First-principles data

formula	symmetry	case	theory	remark	result	experimental value
YTaAg3Ga3	P-4m2	-	r2SCAN	doubtful	N(E) within ~0.2 eV of E_F 0.442 states/eV per atom	-
cubic NaPb3	Pm-3m, #221	-	PBEsol	without LO-TO splitting	top zone-centre optical mode 146 1/cm	-
cubic LaGe3	Pm-3m, #221	-	r2SCAN	-	ΔE_f -0.39 eV atom⁻¹	-
hexagonal Pd2Ge	P63/mmc, #194	-	LAK	-	N(E) within ~0.2 eV of E_F 0.435 states/eV per atom	-
rhombohedral WC	R3m, #160	(0001) plane strained biaxially by -3.6%	rev-vdW-DF2	-	lattice parameter along the a axis 2.847 Å; lattice parameter c 17.05 Å; volumetric mass density 16.30 g cm⁻³; average nearest-neighbor distance 2.164 Å; shortest C nearest-neighbour distance 2.152 Å; longest C–neighbour distance in the first coordination sphere 2.187 Å	unstrained WC (hexagonal, P-6m2): density = 15.72 g/cm³
orthorhombic WO2Cl2	Pmc21, #26	-	rev-vdW-DF2	doubtful	hole eff. mass (directional harmonic avg.) 1.768 mₑ	-
monoclinic AlCl3	C2/m, #12	(001) plane strained biaxially by +1%	revPBE+D3(BJ)	-	energy relative to the unstrained structure 1.375 meV/atom; ⟨σ_∥⟩ (tension positive) 1.005 GPa	-
wurtzite InSb	-	(10-10) plane strained biaxially by -1%	PBE	-	lattice parameter c 7.623 Å; volumetric mass density 5.449 g cm⁻³; average nearest-neighbor distance 2.858 Å; shortest Sb nearest-neighbour distance 2.858 Å; longest Sb–neighbour distance in the first coordination sphere 2.867 Å; out-of-plane strain normal to (10-10) 0.728 %	InSb (P63mc): a = 4.571, c = 7.522 Å (nanostructure, X-ray diffraction); unstrained InSb (F-43m): density = 5.77 g/cm³ (300 K)
trigonal MgSiNSb	P3m1, #156	-1% uniaxial deformation along [0001]	RPBE	-	frequency of the lowest Γ-point optical mode (negative values denote imaginary frequencies) 116.6 1/cm	-
ScCd3Ag4	Im-3m	-	PBE	-	volume 19.7 Å³ per atom	-
cubic PdSi	P213, #198	-	PBE	without LO-TO splitting	top zone-centre optical mode 255 1/cm	-
monoclinic ordered HgS0.25Se0.75	Pm, #6	-	Stillinger-Weber (force field)	-	volume 27.3 Å³ per atom	-
tetragonal Ag4HfS4	I-42m, #121	-	PBE	-	volumetric mass density 5.759 g cm⁻³; average nearest-neighbor distance 2.506 Å; lattice parameter along the a axis 6.116 Å; lattice parameter c 11.38 Å; avg. 1NN shell distance (Ag site) 2.659 Å	-
orthorhombic Nb4Cr4CN3	Amm2, #38	-	SevenNet-0 (machine-learned potential)	-	compression modulus 275 GPa	-
tetragonal SrRuO3	I4/mcm, #140	(001) plane strained biaxially by -2%	r2SCAN	-	out-of-plane strain normal to (001) 1.749 %	-
cubic Ag2SiF6	Fm-3m, #225	-	MS2	-	average electron effective mass 0.49 mₑ	-